rock-salt LaP (Fm-3m) (at 4 GPa) was studied in MACE-MPA-0 (machine-learned potential), where its mean atomic volume equals 26.4 Å³ per atom. In experiments on LaP (Fm-3m) at ambient pressure, the volume is 27.34 Å³/atom (diffraction).

Within PBEsol, antifluorite Li2Se (Fm-3m) is found to have a mean atomic volume of 17.8 Å³ per atom. As measured, it has a volume of 18.05 Å³/atom (diffraction).

orthorhombic CaSn (#63) was studied in LDA, where its mean atomic volume equals 28.3 Å³ per atom.

Within PBEsol, alpha-trimagnesium diantimonide (at 2 GPa) is found to have a mean atomic volume of 24.8 Å³ per atom. As measured, Mg3Sb2 (P-3m1) at ambient pressure has a volume of 26.18 Å³/atom (diffraction).

L12 Pt₃In (#221) (-1.5% biaxial strain in the (001) plane) was studied in PBEsol, where its mean atomic volume equals 15.7 Å³ per atom. When unstrained Pt3In (Pm-3m) is measured, the volume is 15.86 Å³/atom (diffraction).

Within PBE, hexagonal-diamond germanium (at 6 GPa) is found to have a mean atomic volume of 22.0 Å³ per atom. Measurements on Ge (Fd-3m) at ambient pressure find a volume of 22.63 Å³/atom (298 K, diffraction).

cubic diamond (carbon) (+0.8% biaxial strain in the (001) plane) was studied in WC, where its mean atomic volume equals 5.8 Å³ per atom. In experiments on unstrained C (Fd-3m), the volume is 5.67 Å³/atom (293 K, diffraction).

Within LDA, B2 ruthenium monosilicide is found to have a mean atomic volume of 12.2 Å³ per atom.

Within LDA, B2 PdCu (#221) (-1% uniaxial strain along [110]) is found to have a mean atomic volume of 12.6 Å³ per atom. Experimentally, unstrained PdCu (Pm-3m) has a volume of 13.34 Å³/atom (diffraction).

wurtzite aluminium nitride (#186) (+2.4% uniaxial strain along [1-100]) was studied in PBE, where its mean atomic volume equals 10.8 Å³ per atom. In experiments on unstrained AlN (P63mc), the volume is 10.43 Å³/atom (diffraction).

tetragonal stannic fluoride (#139) was studied in PBE+D3(BJ), where its mean atomic volume equals 13.9 Å³ per atom. When SnF4 (I4/mmm) is measured, the volume is 13.01 Å³/atom (diffraction).

CsCl-type CsBr (Pm-3m) (at 4 GPa) was studied in r²SCAN+D3(BJ), where its mean atomic volume equals 33.6 Å³ per atom.

Within r2SCAN, rock-salt calcium monosulfide is found to have a mean atomic volume of 23.2 Å³ per atom. When it is measured, the volume is 23.03 Å³/atom (diffraction).

Within r2SCAN, cubic columbium (#229) (at 6 GPa) is found to have a mean atomic volume of 17.5 Å³ per atom. In the lab, Nb (Im-3m) at ambient pressure shows a volume of 17.98 Å³/atom (diffraction).

Within PBEsol, TiRuCN (P3m1) is found to have a mean atomic volume of 11.2 Å³ per atom.

Within PET-OMAD-S (machine-learned potential), rhombohedral cadmium germanium nitride (#166) is found to have a mean atomic volume of 10.9 Å³ per atom.